Calculations on tetragonal Ca1 Mn1 Sn1 (space group P4/nmm) with DFT-r2SCAN yield a magnetic moment of 0.0 μB per atom.
With DFT-r2SCAN, we obtain for Ti₂AlC MAX phase (space group P6₃/mmc) a resistivity at 300 K of a square wire 8 nm wide in r2SCAN of 16.8 μΩ cm.
Calculations on tetragonal Cu4 K1 Se3 (space group P4/mmm) with DFT-r2SCAN yield a formation energy of -0.5 eV per atom.
With r2SCAN, of the electrons alone, at long wavelengths, we obtain for orthorhombic Ca1 Mg2 N4 W1 (space group Pmn2₁) a birefringence of 0.055 and a refractive index of 2.155.
With r2SCAN+U with independent particles and r2SCAN+U's gap, we obtain for SrLaMoTcO6 (space group Pc) a spread of the onset of absorption between polarisations of 0.05 eV, an electronic permittivity by independent particles of 6.32, an absorption coefficient at 589 nm of 14.55 per μm and a limiting solar efficiency of a film 30 nm thick of 11.3 %.
Calculations on the (101̄3) facet of trigonal Cr1 O6 Sb1 Zr1 (space group P3̄1c) with r2SCAN+U yield a surface energy of 1.5 J/m².
Calculations on TbAl (space group Pm-3m) with linear response in r2SCAN yield an electron-phonon coupling λ of 0.25.
With DFT-r2SCAN, we obtain for tetragonal Ca1 Ge1 O3 (space group I4₁/a) a share of the positive part of the expansion at 300 K that modes with a negative Grüneisen parameter cancel, by r2SCAN of 0.00 % and a mean linear thermal expansion at 300 K in the full quasi-harmonic approximation by r2SCAN of 8.2 10⁻⁶/K. Experiment gives Ca1 Ge1 O3 (Pnma) a linear thermal expansion coefficient of 10.3 10⁻⁶/K (polycrystal, 300 to 525 K, energy-dispersive XRD).